Rb₂VBr₅ (I4mm), uniaxial strain ε = -1.6% along [001] by DFT-HSE06 -> maximum atom-resolved spin moment 1.995 Bohr magnetons
ScInGaCrO₆ (R3) by DFT-HSE06 -> maximum atom-resolved spin moment 2.612 Bohr magnetons
LaMn₂Ge₂N (Cmmm) by DFT-HSE06 -> maximum atom-resolved spin moment 3.300 Bohr magnetons
CdFeC2O6 (R-3) by DFT-PBEsol -> maximum atom-resolved spin moment 3.485 Bohr magnetons
BaCaMnO4 (I4mm), +1.5% uniaxial strain along [001], other dimensions held by r²SCANh -> maximum atom-resolved spin moment 2.649 Bohr magnetons
NdHI₂ (R3m), cell parameters taken from LaHI₂ by rVV10+SOC -> maximum atom-resolved spin moment 2.889 Bohr magnetons, largest magnitude of the atomic orbital moment μ_L 0.789 Bohr magnetons
Mn₃WO₆ (R3̄), uniaxial strain ε = -1% along [112̄0] by Hartree-Fock (remark: not the ground state) -> maximum atom-resolved spin moment 4.729 Bohr magnetons; vs measured: unstrained Mn3WO6 (Ni3TeO6-type, R3): ordered moment = 4.2 μB (for Mn, 5 K, neutron powder diffraction)
GdAgOSe (P4/nmm), cell parameters taken from LaAgOSe by PBEsol+SOC -> maximum atom-resolved spin moment 6.729 Bohr magnetons, largest magnitude of the atomic orbital moment μ_L 0.028 Bohr magnetons
La3CeCu2O8 (Amm2), at 2 GPa by DFT-PBEsol -> maximum atom-resolved spin moment 0.053 Bohr magnetons
Na₂FeGeS₄ (C2), 120° magnetic spiral by LDA+U -> maximum atom-resolved spin moment 3.304 Bohr magnetons, ΔE vs. the FM-start solution -2.174 meV per Fe atom
Rb2MnF4 (Fmmm) by PBEsol+U -> maximum atom-resolved spin moment 4.421 Bohr magnetons
CrNiF₆ (R3̄), -1% biaxial strain parallel to (0001) by r²SCAN+rVV10 -> maximum atom-resolved spin moment 1.823 Bohr magnetons, E_strained − E_unstrained 0.491 meV atom⁻¹, average in-plane stress (tensile positive) -0.721 GPa
Fe₃Pd₄Si (I4/mmm) by AM05 (remark: not the ground state) -> maximum atom-resolved spin moment 2.929 Bohr magnetons
Fe3N (P6322), spins up-down-up-down by WC -> maximum atom-resolved spin moment 1.506 Bohr magnetons, ΔE vs. the FM-start solution 157.1 meV per Fe atom; vs measured: Fe3N (P6322): ordered moment = 2 μB (powder, for Fe, SQUID magnetometry)
GdSH (P4/nmm), pressure: 6 GPa by BEEF-vdW -> maximum atom-resolved spin moment 6.759 Bohr magnetons
BaSrLuFeO₆ (F4̄3m) by WC -> maximum atom-resolved spin moment 2.251 Bohr magnetons
Sr₂MnO₃ (C2/c), +1% biaxial strain parallel to (001) by DFT-PBEsol (remark: not the ground state) -> maximum atom-resolved spin moment 4.109 Bohr magnetons, E_strained − E_unstrained 1.163 meV atom⁻¹, average in-plane stress (tensile positive) 1.380 GPa
SrMnCl₄ (P2/m), 120° magnetic spiral by DFT (LDA) -> maximum atom-resolved spin moment 4.547 Bohr magnetons, energy difference ΔE with respect to the FM-initialised solution -1.529 meV per Mn atom
K₅CoSeO₂ (P4/mmm) by LDA+U -> maximum atom-resolved spin moment 1.794 Bohr magnetons
FeIn2S4 (I-4), -1% biaxial strain in the (110) plane by DFT-r2SCAN -> maximum atom-resolved spin moment 3.411 Bohr magnetons, E_strained − E_unstrained 1.326 meV atom⁻¹, average in-plane stress (tensile positive) -0.797 GPa
Y3Cr5O12 (Ia-3d) by DFT-r2SCAN -> maximum atom-resolved spin moment 2.635 Bohr magnetons
MnC2N2S2 (C2/m), spins parallel by LDA+U -> maximum atom-resolved spin moment 4.498 Bohr magnetons; vs measured: MnC2N2S2 (C2/m): ordered moment = 4.02 μB (for Mn, at 1.5 K, by neutron diffraction, on a powder)
CsOsF₆ (R3̄m), +1% strain along [11̄00], no Poisson relaxation by DFT-r2SCAN -> maximum atom-resolved spin moment 2.286 Bohr magnetons, E_strained − E_unstrained -0.163 meV atom⁻¹, uniaxial normal stress (compression negative) 0.331 GPa
Li₂PbMnCl₆ (P1̄), up-up-down magnetic order by DFT-r2SCAN -> maximum atom-resolved spin moment 4.440 Bohr magnetons, energy difference ΔE with respect to the FM-initialised solution -1.236 meV per Mn atom